Computed values

rev-vdW-DF2 gives ZrSn3TeS7 (Pm) a density of 4.544 g/cc, an average nearest-neighbor distance of 2.601 angstrom, a unit-cell parameter a of 8.871 angstrom, a b-axis lattice constant of 3.679 angstrom, a c of 8.975 angstrom and a β angle of the conventional unit cell of 94.27 °. DFT-PBEsol gives KNa5P2 (P-6m2) a density of 1.770 g/cc, an average nearest-neighbor distance of 2.880 angstrom, a unit-cell parameter a of 5.180 angstrom, a c of 8.719 angstrom, a mean nearest-neighbour (NN) distance of sodium for a coordination number of 9 of 3.234 angstrom and a mean nearest-neighbour (NN) distance of potassium for a coordination number of 9 of 3.233 angstrom. DFT-r2SCAN predicts that TaNb2Mo8 (C2/m) has a density of 10.57 g/cc, an average nearest-neighbor distance of 2.735 angstrom, a unit-cell parameter a of 16.27 angstrom, a b-axis lattice constant of 3.186 angstrom, a c of 7.126 angstrom and a β angle of the conventional unit cell of 105.2 °. DFT-r2SCAN gives AgAsO2 (C2) a density of 5.359 g/cc, an average nearest-neighbor distance of 1.889 angstrom, a unit-cell parameter a of 9.360 angstrom, a b-axis lattice constant of 4.503 angstrom, a c of 6.751 angstrom and a β angle of the conventional unit cell of 110.7 °. DFT-r2SCAN gives AuCNS (C2/c) a density of 5.426 g/cc, an average nearest-neighbor distance of 1.493 angstrom, a unit-cell parameter a of 8.725 angstrom, a b-axis lattice constant of 8.687 angstrom, a c of 8.354 angstrom and a β angle of the conventional unit cell of 99.57 °. DFT-r2SCAN predicts that SrPd2AsP3 (Imm2) has a density of 5.478 g/cc, an average nearest-neighbor distance of 2.407 angstrom, a unit-cell parameter a of 5.683 angstrom, a b-axis lattice constant of 7.014 angstrom, a c of 7.124 angstrom and a mean nearest-neighbour (NN) distance of phosphorus for a coordination number of 4 of 2.305 angstrom. DFT-r2SCAN predicts that InGa5Sb3Bi3 (Pmm2) has a density of 6.401 g/cc, an average nearest-neighbor distance of 2.701 angstrom, a unit-cell parameter a of 4.465 angstrom, a b-axis lattice constant of 13.42 angstrom, a c of 6.301 angstrom and a mean nearest-neighbour (NN) distance of bismuth for a coordination number of 4 of 2.746 angstrom. DFT-r2SCAN gives cubic CoSe2 (Pa-3) a density of 7.382 g/cc, an average nearest-neighbor distance of 2.402 angstrom, a unit-cell parameter a of 5.800 angstrom and a mean nearest-neighbour (NN) distance of selenium for a coordination number of 4 of 2.438 angstrom. Measurements on it find a density of 7.1618 g/cm³ (300 K) and a = 5.861 Å (pyrite). DFT-r2SCAN gives Sr2Pd6Cu3Ag (P-6m2) a density of 8.513 g/cc, an average nearest-neighbor distance of 2.676 angstrom, a unit-cell parameter a of 5.480 angstrom, a c of 8.342 angstrom, a mean nearest-neighbour (NN) distance of copper for a coordination number of 6 of 2.596 angstrom and a mean nearest-neighbour (NN) distance of silver for a coordination number of 6 of 2.683 angstrom. DFT-HSE06 predicts that LuSc2CuO6 (P-1) has a density of 6.203 g/cc, an average nearest-neighbor distance of 1.948 angstrom, a unit-cell parameter a of 3.395 angstrom, a b-axis lattice constant of 5.225 angstrom, a c of 6.574 angstrom and a mean nearest-neighbour (NN) distance of lutetium for a coordination number of 6 of 2.207 angstrom. DFT-r2SCAN gives Zr2FeRuCo8 (P-4m2) a density of 8.742 g/cc, an average nearest-neighbor distance of 2.513 angstrom, a mean nearest-neighbour (NN) distance of iron for a coordination number of 16 of 2.831 angstrom and a mean nearest-neighbour (NN) distance of ruthenium for a coordination number of 16 of 2.831 angstrom. DFT-HSE06 predicts that Ba2PbSc4O9 (R-3m) has a density of 5.862 g/cc, an average nearest-neighbor distance of 2.183 angstrom, a unit-cell parameter a of 5.756 angstrom, a c of 23.86 angstrom, a mean nearest-neighbour (NN) distance of barium for a coordination number of 9 of 2.841 angstrom and a mean nearest-neighbour (NN) distance of lead for a coordination number of 9 of 2.967 angstrom. DFT-r2SCAN gives Mo4Pd7Pt (C2) a density of 12.30 g/cc, an average nearest-neighbor distance of 2.726 angstrom, a unit-cell parameter a of 9.147 angstrom, a b-axis lattice constant of 8.234 angstrom, a c of 4.811 angstrom and a β angle of the conventional unit cell of 99.31 °. DFT-HSE06 gives monoclinic AlNbO4 a density of 4.365 g/cc, an average nearest-neighbor distance of 1.854 angstrom, a unit-cell parameter a of 12.11 angstrom, a b-axis lattice constant of 3.757 angstrom, a c of 6.456 angstrom and a β angle of the conventional unit cell of 107.7 °. In experiments on AlNbO4 (C2/m), a = 12.156, b = 3.735, c = 6.489 Å (X-ray powder diffraction, on the paper's own axes). DFT-PBEsol gives MgCdHg2Se4 (P-1) a density of 7.019 g/cc, an average nearest-neighbor distance of 2.533 angstrom, a unit-cell parameter a of 4.406 angstrom, a b-axis lattice constant of 7.038 angstrom, a c of 13.28 angstrom and a mean nearest-neighbour (NN) distance of magnesium for a coordination number of 4 of 2.617 angstrom. DFT-r2SCAN predicts that Ti2VPt (Ama2) has a density of 9.431 g/cc, an average nearest-neighbor distance of 2.528 angstrom, a unit-cell parameter a of 4.964 angstrom, a b-axis lattice constant of 6.963 angstrom, a c of 6.963 angstrom and a mean nearest-neighbour (NN) distance of titanium for a coordination number of 14 of 2.870 angstrom. DFT-r2SCAN gives Zn2CuAg12 (Immm) a density of 9.990 g/cc, an average nearest-neighbor distance of 2.799 angstrom, a mean nearest-neighbour (NN) distance of copper for a coordination number of 12 of 2.813 angstrom and a mean nearest-neighbour (NN) distance of zinc for a coordination number of 12 of 2.843 angstrom. DFT-r2SCAN predicts that Zr2Nb2BiSb (Cmcm) has a density of 8.867 g/cc, an average nearest-neighbor distance of 2.953 angstrom, a unit-cell parameter a of 5.910 angstrom, a b-axis lattice constant of 15.01 angstrom, a c of 5.904 angstrom and a mean nearest-neighbour (NN) distance of antimony for a coordination number of 9 of 2.959 angstrom. DFT-HSE06 gives Mg2AgGaSeS3 (Cm) a density of 3.624 g/cc, an average nearest-neighbor distance of 2.377 angstrom, a unit-cell parameter a of 8.213 angstrom, a b-axis lattice constant of 8.207 angstrom, a c of 6.798 angstrom and a β angle of the conventional unit cell of 126.6 °. DFT-r2SCAN gives Ti4Ag3Au3 (Cmmm) a density of 10.76 g/cc, an average nearest-neighbor distance of 2.791 angstrom, a unit-cell parameter a of 4.824 angstrom, a b-axis lattice constant of 14.67 angstrom, a c of 4.823 angstrom and a mean nearest-neighbour (NN) distance of gold for a coordination number of 10 of 2.848 angstrom. r2SCAN+D3(BJ) predicts that Nb2Pt2S4Te3Se (P1) has a density of 7.251 g/cc, an average nearest-neighbor distance of 2.470 angstrom, a unit-cell parameter a of 6.990 angstrom, a b-axis lattice constant of 7.011 angstrom, a c of 7.145 angstrom and a mean nearest-neighbour (NN) distance of selenium for a coordination number of 3 of 2.614 angstrom. DFT-r2SCAN gives Ni2In5Au3Ag2 (Imm2) a density of 11.34 g/cc, an average nearest-neighbor distance of 2.802 angstrom, a unit-cell parameter a of 4.163 angstrom, a b-axis lattice constant of 4.187 angstrom, a c of 25.17 angstrom and a mean nearest-neighbour (NN) distance of gold for a coordination number of 12 of 2.963 angstrom. DFT-r2SCAN predicts that Nb2MoAl12 (Cm) has a density of 4.070 g/cc, an average nearest-neighbor distance of 2.650 angstrom, a unit-cell parameter a of 5.311 angstrom, a b-axis lattice constant of 17.95 angstrom, a c of 5.254 angstrom and a β angle of the conventional unit cell of 99.46 °. DFT-r2SCAN gives Ti3Nb3Ta2C6 (Pm) a density of 8.393 g/cc, an average nearest-neighbor distance of 2.135 angstrom, a unit-cell parameter a of 6.180 angstrom, a b-axis lattice constant of 4.418 angstrom, a c of 6.204 angstrom and a β angle of the conventional unit cell of 90.35 °. DFT-r2SCAN predicts that V9MoW (Cm) has a density of 8.114 g/cc, an average nearest-neighbor distance of 2.556 angstrom, a unit-cell parameter a of 12.49 angstrom, a b-axis lattice constant of 4.288 angstrom, a c of 6.526 angstrom and a β angle of the conventional unit cell of 120.1 °. r2SCAN+D3(BJ) gives Al2SnSi3O11 (P1) a density of 3.203 g/cc, an average nearest-neighbor distance of 1.663 angstrom, a unit-cell parameter a of 5.234 angstrom, a b-axis lattice constant of 5.262 angstrom, a c of 9.402 angstrom and a mean nearest-neighbour (NN) distance of silicon for a coordination number of 4 of 1.626 angstrom. DFT-r2SCAN gives BaSbO3 (C2/m) a density of 6.705 g/cc, an average nearest-neighbor distance of 2.196 angstrom, a unit-cell parameter a of 10.37 angstrom, a b-axis lattice constant of 5.986 angstrom, a c of 6.005 angstrom and a β angle of the conventional unit cell of 125.3 °. DFT-r2SCAN gives La5Lu3Si8O28 (P1) a density of 5.497 g/cc, an average nearest-neighbor distance of 1.747 angstrom, a unit-cell parameter a of 6.810 angstrom, a b-axis lattice constant of 6.834 angstrom, a c of 12.30 angstrom and a mean nearest-neighbour (NN) distance of lutetium for a coordination number of 7 of 2.363 angstrom. DFT-PBEsol predicts that Hf3Ta3ZrV2 (R3) has a density of 12.81 g/cc, an average nearest-neighbor distance of 2.731 angstrom, a unit-cell parameter a of 8.078 angstrom, a c of 8.748 angstrom, a mean nearest-neighbour (NN) distance of zirconium for a coordination number of 11 of 3.065 angstrom and a mean nearest-neighbour (NN) distance of vanadium for a coordination number of 11 of 2.923 angstrom. DFT-HSE06 gives InAl2Ga2P3As2 (Cm) a density of 4.104 g/cc, an average nearest-neighbor distance of 2.396 angstrom, a unit-cell parameter a of 20.68 angstrom, a b-axis lattice constant of 3.978 angstrom, a c of 5.634 angstrom and a β angle of the conventional unit cell of 105.8 °. DFT-PBEsol predicts that La6As3BiSb2 (C2/m) has a density of 6.663 g/cc, an average nearest-neighbor distance of 3.144 angstrom, a unit-cell parameter a of 14.11 angstrom, a b-axis lattice constant of 6.302 angstrom, a c of 8.930 angstrom and a β angle of the conventional unit cell of 108.5 °. DFT-r2SCAN gives Zr6Sn2Ge (P-62m) a density of 7.159 g/cc, an average nearest-neighbor distance of 2.880 angstrom, a unit-cell parameter a of 7.710 angstrom, a c of 3.863 angstrom and a mean nearest-neighbour (NN) distance of zirconium for a coordination number of 11 of 3.167 angstrom.